Computed values

- barringerite (Fe2P): rev-vdW-DF2 bulk modulus B 218 GPa; vs observed: bulk modulus 165 GPa (powder)
- AlNb4C3 MAX phase: LAK volume per atom 13.2 A^3/atom
- CuAl2-type FeGe2: DFT-PBEsol local spin moment on Fe 1.28 μB; vs observed: ordered moment 1 μB (for Fe, 4.2 K, approximate)
- 1:2 ordered perovskite Ta2MgBa3O9, geometry optimized with r2SCAN: evGW0 calculated direct band gap 5.92 eV
- FeTe2O5Br [P2_1/c, #14]: B3LYP E_form -1.11 eV/atom
- RbCoF3 [Pm-3m], on the r2SCAN+U structure: r2SCAN+U with independent particles and G0W0's gap, at long wavelengths refractive index 1.52, birefringence 0.00119; vs observed: refractive index 1.511 (at 589 nm)
- D019 Al3La: r2SCAN+rVV10 E_form -0.48 eV/atom; vs observed: formation enthalpy -176 kJ/mol (powder, direct calorimetry)
- AlB2-type ScB2: optB88-vdW unit-cell parameter a 3.139 angstrom, lattice constant c 3.526 angstrom; vs observed: a = 3.148, c = 3.515 Å (298 K)
- B1 PbSe: HSEsol elastic modulus C33 143 GPa, elastic modulus C44 19.3 GPa, elastic modulus C66 19.3 GPa; vs observed: C44 15.91 GPa (298 K)
- Cs2HgSn3Se8 [P212121]: DFT-PBE volume per atom 37.8 A^3/atom; vs observed: volume 33.20 Å³/atom (293 K, diffraction)
- VNa3B6O13 [P2_12_12_1, #19]: rVV10 calculated direct band gap 3.26 eV
- Y3Ga5O12 [Ia-3d]: DFT-HSE06 E_form -2.67 eV/atom